* C (carbon) (R-3m), -2% isotropic strain within the (0001) plane: DFT (LDA) energy relative to the unstrained cell 29.30 meV/atom, mean in-plane stress, positive in tension -27.87 GPa
* NaCl-type sodium hydride, external pressure of 3 GPa: DFT (PBEsol) shear modulus (Hill average) 25.36 GPa, Young's modulus (Hill average) 61.33 GPa, elastic constant C11 71.28 GPa, elastic constant C12 17.09 GPa, elastic constant C44 24.27 GPa
* rock-salt rubidium bromide (Fm-3m): PET-OMAD-S (machine-learned potential) volume 40 Å³/atom [expt.: volume 40.65 Å³/atom (diffraction)]
* α-elemental tantalum: PW91 density of states within about 0.2 eV of the Fermi level 1.312 states/eV per atom, mean Fermi velocity 6.136 10⁵ m/s
* ScAl2In (P4/mmm): DFT (PBE) volume 19 Å³/atom
* BN (boron nitride) (F-43m), +1.5% [110] uniaxial strain: HSE06@PBE calculated band gap 5.6 eV [expt.: unstrained BN (zincblende, F-43m): band gap 6.4 eV (300 K, indirect)]
* C4 Nb1 Ta2 Ti1 (I-4m2): PET-OMAD-S (machine-learned potential) bulk modulus 281 GPa
* KLiTe (P4/nmm): HSE06@PBE calculated band gap 3.3 eV